Computed values

| Crystal | Space group | Case | Theory | Remark | Result | measured |
|---|---|---|---|---|---|---|
| Bi2Ti2O7 | Cc | - | DFT-r2SCAN | - | ΔHf -2.42 eV per atom | - |
| VMg4O5 | P63/mmc, no. 194 | - | Boltzmann equation in r2SCAN+U | - | relative contribution of phonon coherences to the lattice thermal conductivity at room temperature (BTE, r2SCAN+U) 4.45 %; average frequency-normalised phonon broadening at room temperature from r2SCAN+U Boltzmann transport calculations 0.69 % | - |
| LaSbSiO6 | P6322 | - | DFT-r2SCAN | - | G 63 GPa; Young's modulus of elasticity 168 GPa | - |
| alpha-Ta2C | - | - | DFT-r2SCAN | - | atomic volume 13.8 Å3/atom | volume 13.77 Å³/atom (293 K, diffraction) |
| TmOBr | R-3m, no. 166 | - | r2SCAN+D4 | - | ρ 7.33 g/cc; decomposition energy (negative if stable) -79 meV atom⁻¹ | - |
| Ta3Li5O10 | P-1, no. 2 | - | DFT-r2SCAN | - | bulk modulus B 94 GPa | - |
| ordered LiMg0.5Cd0.5Bi | P-4m2, no. 115 | - | r2SCAN+rVV10 | - | bulk modulus B 37 GPa | - |
| SiTe2 | P21/c | - | DFT-r2SCAN | - | atomic volume 34.2 Å3/atom | - |
| SnMg3Li2S6 | C2/m, no. 12 | - | DFT-r2SCAN | - | ΔHf -1.34 eV per atom | - |
| CoZnS2 | P-4m2, no. 115 | temperature: 300, mass of: Co, mass: 9.0 | Boltzmann equation in r2SCAN+rVV10, with Co's mass set to 9 | without scattering by spins | Tr(κph)/3 at room temperature from the phonon Boltzmann equation at the r2SCAN level, with one atomic species assigned a different mass 28.72 W/m·K; largest eigenvalue of κ_lat (r2SCAN, phonon BTE, T = 300 K, one element's mass altered) 32.12 W/m·K; minimum over directions of the lattice thermal conductivity κl at room temperature from r2SCAN Boltzmann transport with mass substitution on one element 21.93 W/m·K; r2SCAN-BTE phonon thermal conductivity anisotropy factor (highest/lowest direction) at room temperature after changing the atomic mass of one element 1.46; r2SCAN BTE isotope-pure κph at room temperature, averaged over directions, with one element assigned a different mass 31.15 W/m·K; a-axis lattice thermal conductivity κ_lat at room temperature with mass substitution on one element (r2SCAN, phonon BTE) 32.12 W/m·K | - |
| TiBaSi2O7 | P4bm, no. 100 | - | at 0 K, r2SCAN | - | largest linear electro-optic coefficient at constant strain 9.96 pm/V; constant-strain EO figure of merit n³r in the most favorable direction 57.3 pm/V; largest clamped electro-optic figure of merit n³r/ε with ε along the field 6.76 pm/V | - |
| Ta7DyO19 (10-11) | P-6c2, no. 188 | - | DFT-r2SCAN | - | surface energy per unit area 1.31 J/m2 | - |
| half-Heusler SnIrMn | - | - | DFT-r2SCAN | - | bulk modulus B 132 GPa | - |
| Ti2OH | R-3m, no. 166 | - | a learned potential, Reuss's bound at 300 K, on a structure that the potential relaxed and DFT didn't | - | KR (300 K, MLIP) 185.7 GPa | - |
| Ga2AuIr8Ta9Ge7 (3 0 1) | Imm2, no. 44 | - | DFT-r2SCAN | may be polar | surface energy per unit area 2.18 J/m2 | - |
| AlIn2Li2Ge2As | Imm2, no. 44 | - | DFT-r2SCAN | - | net spin moment 0.00 μB/atom | - |
| Ga2Tl2Si3O10 | Fdd2, no. 43 | temperature: 300 | Boltzmann equation in PET-MAD, on a structure that the potential relaxed and DFT didn't | - | average lattice thermal conductivity at room temperature from the Boltzmann transport equation with a machine-learned potential 0.66 W/m·K; lattice thermal conductivity along the most conductive direction at room temperature from the Boltzmann transport equation with a machine-learned potential 0.84 W/m·K; lowest principal lattice thermal conductivity (LTC) at room temperature from a phonon BTE calculation with a machine learning potential (MLP) 0.44 W/m·K; MLIP-based Boltzmann-transport lattice thermal conductivity anisotropy (highest/lowest direction) at room temperature 1.88; mean lattice contribution to the thermal conductivity at room temperature with all elements monoisotopic (Boltzmann equation, machine-learnt potential) 0.66 W/m·K; mode-averaged relative phonon linewidth ⟨Γ/ω⟩ (MLFF + BTE, 300 K) 6.87 % | - |
| wurtzite ZnS | - | - | HSE06+D3 | - | net spin moment 0.00 μB/atom | - |
| AlGaAuAgTe4 | I-4, no. 82 | temperature: 600, bands: hse06, carriers: holes, doping: 19 | derived from AMSET without the carriers' screening of phonons (r2SCAN's bands fitted to HSE06's, with spin-orbit coupling), and from the phonons' Boltzmann equation (r2SCAN+rVV10) | - | figure of merit zT at 600 K and optimal hole doping, with κl scaled from its 300 K value 1.31 | - |
| Nb4As3N | P63/mmc | (10-10) surface | DFT-r2SCAN | - | surface energy per unit area 1.84 J/m2 | - |
| LiNbO3-type TiZnO3 | R3c, no. 161 | - | r2SCANh | - | theoretical min. direct gap 4.30 eV; ρ 5.26 g/cc; decomposition energy (negative if stable) 35 meV atom⁻¹ | TiZnO3 (R-3): band gap 3.1 eV, density 5.12 g/cm³ (298 K) |
| BaRu2H6 | Fd-3m | - | DFT-r2SCAN | - | theoretical min. direct gap 1.03 eV | - |
| KGaO2 | Pbca | - | DFT-HSE06 | - | theoretical energy band gap 4.95 eV | - |
| CdCs2GeS4 | Pca21, no. 29 | - | DFT-HSE06 | - | theoretical min. direct gap 3.27 eV | - |